GGA-PBEsol gives hcp Ni in P6<sub>3</sub>/mmc, hexagonal a volume of 10 Å3/atom. As measured, Ni (Fm-3m) has a volume of 10.94 Å³/atom (293 K, diffraction). LAK predicts that a (11-20)-oriented surface of Pb<sub>2</sub>SSe in R-3m, rhombohedral (8.6 Å thick film) has an electron affinity (EA) of 3.2 eV. GGA-PBE gives C substituting for N (next to 4 Hf and 2 Zr) in HfZrN2 in P-1 (1 in 16) an a of 3.236 Å, a lattice constant b of 5.604 Å, a c-axis length of 5.617 Å, an average distance from the dopant site to its 6 nearest neighbors of 2.272 Å and a relative change in mean atomic volume of 0.472 %. r2SCAN meta-GGA predicts that CdPbCs<sub>2</sub>Br<sub>3</sub>Cl<sub>3</sub> in Pmmm, orthorhombic has a harmonic mean of the directional hole effective masses of 0.259 m_e.